Within PBEsol, ordered Mg$_{0.5}$Zn$_{0.5}$O (No. 156) ((0001) in-plane biaxial strain of +2%) is found to have a calculated direct band gap of 1.621 eV. In the lab, Mg0.5Zn0.5O (alloy, P63mc) shows a band gap of 4.5 eV (film). Within r2SCAN, WP2 (Pa-3) is found to have a density ρ of 7.870 g/cm3, a nearest-neighbor distance averaged over all atoms of 2.339 Å, a unit cell dimension a of 5.920 Å and a shortest interatomic distance involving W of 2.484 Å. As measured, WP2 (phase not stated) has a density of 9.17 g/cm³ (X-ray). Within GFN1-xTB (tight binding), Ti$_6$CN$_5$ (No. 12) ((001) in-plane biaxial strain of +3%) is found to have a volume per atom of 10 Å^3/atom. Within PBE, In$_2$MnFeO$_6$ (No. 187) (shear strain of +3.38% between the [0001] and [1$\bar{1}$00] directions) is found to have a net magnetic moment μ of 0.9 μB per atom. Within revPBE, cubic perovskite AlBiO$_3$ is found to have a volume per atom of 11 Å^3/atom. Cu$_3$TaAs$_2$I$_2$ (No. 9) was studied in PET-OMat-S (machine-learned potential), where its volume per atom equals 25 Å^3/atom. SnC (No. 160) was studied in PBEsol, where its ΔE$_f$ equals 0.7 eV per atom. KNbO$_3$ (No. 12) was studied in MACE-MPA-0 (machine-learned potential), where its relative total energy (R3m phase taken as zero) equals 85.84 meV per atom. ZrSi$_5$N$_8$ (No. 166) was studied in GFN1-xTB (tight binding), where its volume per atom equals 9 Å^3/atom. Within LDA, ZrCl$_4$ (No. 13) (shear strain of +2.4% between the [001] and [010] directions) (remark: doubtful) is found to have a hole eff. mass (directional harmonic avg.) of 1.436 m_e. Within PBEsol, In$_3$Na$_5$O$_4$ (No. 12) is found to have a ΔE$_f$ of -1.0 eV per atom. Sc$_2$ZnSiO$_6$ (No. 187) was studied in MACE-MPA-0 (machine-learned potential), where its volume per atom equals 11 Å^3/atom. ordered HgS$_{0.5}$Te$_{0.5}$ (No. 160) (under uniaxial strain of -0.75% in the [11$\bar{2}$0] direction) was studied in SevenNet-0 (machine-learned potential), where its volume per atom equals 32 Å^3/atom. GeSiO4 (C2) (on the lattice of SnSiO4) was studied in PBEsol, where its hole eff. mass (directional harmonic avg.) equals 1.495 m_e. Li$_2$TaNbO$_6$ (No. 148) (under uniaxial strain of +2% in the [11$\bar{2}$0] direction) was studied in PBEsol, where its ⟨ε$_⊥$⟩ equals -0.420 %. Pb$_4$SnS$_5$ (No. 139) (8 GPa) was studied in r2SCAN+rVV10, where its volume per atom equals 23 Å^3/atom. wurtzite MgTe was studied in PBE (remark: without LO-TO splitting), where its top zone-centre optical mode equals 255 cm^-1. Within optB86b-vdW, BaSrRu$_2$O$_6$ (No. 123) (under uniaxial strain of +2% in the [110] direction) is found to have a D(E) averaged from about 0.2 eV below to about 0.2 eV above E$_F$ of 0.540 states/eV per atom, a spin polarization near E$_F$ of 2.66 % and a maximum spin magnetic moment on a single atom of 1.220 μB. Ge3SSeTe (I4mm, no. 107) was studied in PBEsol (remark: doubtful: the gap is so narrow that the bands may be inverted), where its electron effective mass m* equals 0.19 m_e. Within r2SCAN, CaSO$_4$ (No. 216) (under uniaxial strain of -1% in the [111] direction) (remark: without LO-TO splitting) is found to have a top zone-centre optical mode of 1128 cm^-1. In the lab, unstrained CaSO4 (Cmcm) shows a highest zone-centre phonon of 1160 cm⁻¹ (Raman). ordered Mg$_{0.5}$Zn$_{0.5}$Te (No. 166) was studied in PBE, where its density ρ equals 5.622 g/cm3, its nearest-neighbor distance averaged over all atoms equals 2.923 Å, its unit cell dimension a equals 4.145 Å, its lattice constant c equals 20.54 Å and its ⟨d$_{NN}$⟩ (Te site, 6-fold coordination) equals 2.943 Å. Pb$_2$HfTiO$_6$ (No. 25) was studied in PBE, where its density ρ equals 8.785 g/cm3, its nearest-neighbor distance averaged over all atoms equals 2.054 Å, its unit cell dimension a equals 4.054 Å, its length of lattice vector b equals 8.011 Å and its lattice constant c equals 4.288 Å. Within LDA (VWN), SnPbSSe (No. 156) is found to have a calculated direct band gap of 0.600 eV. Within PBE, ordered Ge$_{2.5}$Si$_{1.5}$C (No. 8) is found to have a volume per atom of 17 Å^3/atom.